{"formula": "Au2Pd7Y3", "sg": "P4/mmm, tetragonal", "case": "spin-orbit: if heavy", "xc": "the Boltzmann equation for a metal (r²SCAN, scaled by Ziman's formula, with PBEsol's spin-orbit correction)", "Ziman resistivity ρe-ph at T = 77 K (r²SCAN plus SOC correction, if any) [μΩ-cm]": 1.74}
{"formula": "O7Ti3Zn", "sg": "R3, rhombohedral", "xc": "r²SCANh", "calculated Eg (direct) [eV]": 4.30, "ρ [g/cc]": 4.38, "E_compound − E_competing phases [meV/atom]": 12}
{"formula": "Cu4Pt (101)", "sg": "I4/m, tetragonal", "xc": "r²SCAN", "specific surface energy [J m⁻²]": 1.75}
{"formula": "SiC3", "sg": "Pnnm", "xc": "r²SCAN+rVV10", "rigidity modulus [GPa]": 134, "Young's modulus of elasticity [GPa]": 337}
{"formula": "Ba12Hf6O36TiZr5", "sg": "C2/m, monoclinic", "xc": "HSE06", "calculated band gap [eV]": 4.45}
{"formula": "GeNi7O12", "sg": "R3, rhombohedral", "xc": "r²SCAN+U", "ρ [g/cc]": 6.08, "E_compound − E_competing phases [meV/atom]": 48}
{"formula": "CsCuPSeTe2", "sg": "P21/c, monoclinic", "xc": "HSE06", "phonon thermal conductivity in the direction of highest conductivity at 300 K from HSE06 Boltzmann transport calculations [W m-1 K-1]": 0.33}
{"formula": "Sr4Mg8In3Ga3Al2N16", "sg": "Pm", "xc": "HSE06", "calculated Eg (direct) [eV]": 2.58}
{"formula": "NbMo6N4", "sg": "C2/m", "xc": "r²SCAN", "E_form [eV/atom]": -0.47}
{"formula": "As4CdRb2Zn4 (001)", "sg": "Cmcm, orthorhombic", "xc": "r²SCAN", "specific surface energy [J m⁻²]": 0.45}
{"formula": "Ag2S", "sg": "Pn-3m, cubic", "xc": "r²SCAN+rVV10", "magnetic moment [μ_B/atom]": 0.00}
{"formula": "GeLu3Se2", "sg": "Immm, orthorhombic", "xc": "r²SCAN+rVV10", "cell volume per atom [Å3/atom]": 22.6}
{"formula": "Hf2O6Sn", "sg": "Pbcn, orthorhombic", "case": "gap: HSE06", "xc": "r²SCAN with the gap of HSE06, with independent particles", "largest principal refractive index in the long-wavelength limit": 2.02, "Wemple–DiDomenico oscillator energy [eV]": 10.5}
{"formula": "CCrTa3V2", "sg": "Fd-3m, cubic", "xc": "r²SCAN", "cell volume per atom [Å3/atom]": 14.0}
{"formula": "Nb2Ti (310)", "sg": "P21/m, monoclinic", "xc": "r²SCAN+rVV10", "work function Φ [eV]": 4.07}
{"formula": "BaMgNi2O6", "sg": "R-3", "case": "(10-14) surface, no spin", "xc": "r²SCAN", "specific surface energy [J m⁻²]": 1.27}
{"formula": "ordered In0.25Ga0.75N", "sg": "P63mc, hexagonal", "xc": "HSE06", "calculated Eg (direct) [eV]": 2.33, "calculated fundamental gap including spin–orbit effects [eV]": 2.32, "experimental value": "In0.25Ga0.75N (alloy, P63mc): band gap 2.55 eV (film, 105 nm, 295 K, optical transmission)"}
{"formula": "ruarsite (AsRuS)", "xc": "r²SCAN+rVV10", "bulk modulus B [GPa]": 171}
{"formula": "Fr2CsH3", "sg": "P-3m1", "xc": "r²SCAN", "E_form [eV/atom]": -0.19}
{"formula": "LiZn3", "sg": "R32, rhombohedral", "xc": "r²SCAN", "E_compound − E_competing phases [meV/atom]": -7, "DOS(EF) [per eV per atom]": 0.20}
{"formula": "B4LaW", "sg": "P6/mmm, hexagonal", "xc": "r²SCAN", "E_form [eV/atom]": -0.34}
{"formula": "TmAsS", "sg": "Pnma", "xc": "r²SCAN+rVV10", "light transmittance τv of a layer of thickness 10 nm under daylight illumination [%]": 45, "−ε′/ε″ (1064 nm)": 0.00, "optical reflectivity at a wavelength of 1064 nm [%]": 54, "reflectance difference between polarizations at 1064 nm [points]": 34}
{"formula": "Nb2SSi", "sg": "P-6m2, hexagonal", "case": "spin-orbit: if heavy", "xc": "phonons alone in r²SCAN, at 300 K", "intrinsic (phonon-limited) resistivity ρe-ph at T = 300 K (r²SCAN plus SOC correction, if any) [μΩ-cm]": 37.26, "electron MFP at 300 K (r²SCAN, incl. SOC correction if any) [nm]": 11.8}
{"formula": "SnGe2N4", "sg": "R-3m", "case": "wavelength: 355, thickness: 2000, diameter: 50, bias: 3, gap: HSE06, bands: semilocal, electron mobility: 294", "xc": "a photodiode's simulation (drift-diffusion from r²SCAN and HSE06, with an input set by hand)", "remark": "with an input set by hand", "photodiode 3 dB bandwidth [GHz]": 10.02, "quantum efficiency at a wavelength of 355 nm [%]": 98, "bandwidth × quantum efficiency [GHz]": 9.82, "photocurrent density at saturation [A/cm²]": 968.9}
{"formula": "Ba8Bi6O21", "sg": "P-1, triclinic", "xc": "r²SCAN", "photon-energy span of the optically clear window above the lowest-lying plasmon mode [eV]": 0.25, "hyperbolic window width ΔE [eV]": 0.00, "chroma C*": 7, "perceptual lightness L*": 48, "a* value": 5, "b* (yellowness/blueness)": 5}
{"formula": "Cd3Cu9PbS13Sb3", "sg": "R3, rhombohedral", "xc": "HSE06", "E_form [eV/atom]": -0.42}
{"formula": "Ba2CaAl2O6", "sg": "R-3m", "xc": "HSE06", "calculated Eg (direct) [eV]": 5.51}
{"formula": "Co2SnTeZr2", "sg": "I-42d, tetragonal", "xc": "r²SCAN+rVV10", "cell volume per atom [Å3/atom]": 18.5}
{"formula": "B4TaZr", "sg": "Immm, orthorhombic", "xc": "r²SCAN", "cell volume per atom [Å3/atom]": 9.6}
{"formula": "Mg4SiN4", "sg": "Cmcm", "xc": "TASK", "calculated TASK lowest direct band gap minus fundamental band gap [eV]": 0.00}
{"formula": "Hf3Zr2C2", "sg": "P21/m", "xc": "r²SCAN", "ρ [g/cc]": 10.14, "E_compound − E_competing phases [meV/atom]": 26, "cohesive energy (E_coh) [eV/atom]": 7.20, "DOS(EF) [per eV per atom]": 0.41}
{"formula": "Mg6Nb2Zn", "sg": "P4/nmm, tetragonal", "xc": "r²SCAN+rVV10", "E_form [eV/atom]": 0.01}